Within HSE06, Ba4Hf3Se10 [I4/mmm, no. 139] is found to have a calculated band gap of 0.9 eV.

Within MACE-MPA-0 (machine-learned potential), Mn5NiCo6 [Cmmm, no. 65] is found to have a formation energy of 0.0 eV per atom.

Within PBEsol, Mn2Ni4PtPd [Pmmm] (+1.5% biaxial strain in the (001) plane) is found to have a calculated band gap of 0.0 eV.

Within PET-OMat-S (machine-learned potential), BaTiP2 [R-3m, no. 166] (remark: without LO-TO splitting) is found to have a highest phonon wavenumber at q = 0 (without LO–TO splitting) of 294 cm-1.

InNbS3 [P21/m, no. 11] was studied in r2SCAN+D3(BJ), where its minimum first-shell distance around Nb equals 2.529 Å and its maximum distance from Nb to its first-shell neighbors equals 2.626 Å.

Within r2SCAN+rVV10, Pd6AuAl2 [Fmmm, no. 69] is found to have a N(E) within ~0.2 eV of EF of 0.361 states/eV per atom.

Within LDA, CdCl2-type cobalt dichloride [R-3m, no. 166] is found to have a largest atomic spin magnetic moment of 2.378 Bohr magnetons. Experimentally, it has an ordered moment of 3.1 μB (rhombohedral, for Co, neutron diffraction).

Within r²SCAN, UAs2O6 [P-3m1, no. 164] is found to have a harmonic mean of the directional hole effective masses of 1.788 mₑ.

Within rVV10, tetradymite-type Bi2SeTe2 is found to have a mean atomic volume of 34 Å³/atom.

SrBiO3 [P21/c, no. 14] was studied in HSE06, where its strong-absorption onset (α = 10 μm⁻¹) equals 2.048 eV, its optical reflectance for 589 nm light equals 38.91 %, its n at 589 nm equals 4.104, its extinction coefficient κ (λ = 589 nm) equals 0.905, its n at 193 nm equals 2.300 and its extinction coefficient κ (λ = 193 nm) equals 0.741.

Within rVV10, MoVPt2Se8 [P2/m, no. 10] is found to have a mean atomic volume of 22 Å³/atom.

KOsOCl4 [C2/m] (+1.6% uniaxial strain along [010]) was studied in MVS, where its N(E) within ~0.2 eV of EF equals 0.434 states/eV per atom and its degree of spin polarisation around EF equals -51.05 %.

Within GFN1-xTB (tight binding), anatase (titanium(IV) oxide) (ε_biax = +1% in the (001) plane) is found to have a mean atomic volume of 10 Å³/atom. In the lab, unstrained TiO2 (I41/amd) shows a volume of 11.35 Å³/atom (298 K, diffraction).

YLuO3 [Pnma] (+1.5% biaxial strain in the (100) plane) was studied in MACE-MPA-0 (machine-learned potential), where its mean atomic volume equals 14 Å³/atom.

Within r²SCAN, Pt2CoRu5Al8 [I4/mmm, no. 139] (ε_biax = -2% in the (100) plane) is found to have a unit-cell parameter c of 23.18 Å, a density of 9.418 g/cm³, a mean nearest-neighbour (NN) spacing of 2.502 Å, a minimum first-shell distance around Al of 2.469 Å, a maximum distance from Al to its first-shell neighbors of 3.161 Å and an out-of-plane strain normal to (100) of 1.340 %.

Within PET-MAD-S 1.6 (machine-learned potential), Rb2AgYF6 [Fm-3m, no. 225] is found to have a mean atomic volume of 19 Å³/atom.

Within HSE06, La8W2Te4SeS [C2/m, no. 12] is found to have a formation energy of -1.1 eV per atom.

HfTiSiGe [P21/m] was studied in r²SCAN, where its mean atomic volume equals 16 Å³/atom.

Within r²SCAN, Ag5Sn2 [P4/mmm] (remark: doubtful: it relaxed to a cell whose proportions differ from the given one's by over 8%) is found to have a mean atomic volume of 20 Å³/atom.

RbZn2Br5 [C2, no. 5] was studied in LDA, where its calculated band gap equals 3.1 eV.

Within PET-OMAD-S (machine-learned potential), Cu2HgSnSTe3 [Cm, no. 8] (+2% [010] uniaxial strain) is found to have a mean atomic volume of 27 Å³/atom.

HfPd6Al [Amm2] was studied in PET-MAD-S 1.6 (machine-learned potential), where its G_VRH equals 72.26 GPa, its Hill-averaged Young's modulus equals 188.4 GPa, its maximum zone-centre phonon frequency ω_max of the modelled cell equals 238.1 cm-1, its energy relative to the ordered P4/mmm structure equals 4.914 meV per atom, its Poisson's ratio (Hill) equals 0.303 and its polycrystalline longitudinal elastic wave velocity vl equals 4.713 km/s.

URuGa5 [P4/mmm, no. 123] (+3.6% shear, axes [110] and [001]) was studied in LDA (remark: not the ground state), where its N(E) within ~0.2 eV of EF equals 0.916 states/eV per atom, its degree of spin polarisation around EF equals -1.09 % and its largest atomic spin magnetic moment equals 1.091 Bohr magnetons.

Within LDA, Li2TlICl2 [I-42m, no. 121] is found to have a mean atomic volume of 25 Å³/atom.

Within r2SCAN-L, NbWSi2C4 [P3m1, no. 156] is found to have a mean atomic volume of 12 Å³/atom.

Within MACE-MPA-0+D3(BJ) (machine-learned potential), ordered P2Se2.75S0.25 [P1, no. 1] is found to have a formation energy of 0.0 eV per atom.

Within SOGGA, BaCuMnTe3 [P21/m] (on the lattice of BaCuMnSe3) is found to have a N(E) within ~0.4 eV of EF of 0.619 states/eV per atom, a degree of spin polarisation around EF of -50.83 % and a largest atomic spin magnetic moment of 1.966 Bohr magnetons.

HfS3 [Cmcm] (+2% biaxial strain in the (010) plane, other dimensions held) was studied in HSE06+D3, where its calculated band gap equals 1.9 eV. In experiments on unstrained HfS3 (ZrSe3 type, P21/m), the optical gap is 2.8 eV (optical absorption).

Within r2SCAN+rVV10, SnTiMoSe6 [P3m1] (remark: doubtful) is found to have a unit-cell parameter c of 18.43 Å.

Within optB88-vdW, Al4AsSb3 [I-42m] is found to have an electron effective mass m* of 0.12 mₑ.

In5SnAsP2Te [P1, no. 1] was studied in MACE-MPA-0 (machine-learned potential), where its formation energy equals -0.2 eV per atom.

Sc4S [Cmce, no. 64] was studied in WC, where its N(E) within ~0.2 eV of EF equals 1.362 states/eV per atom.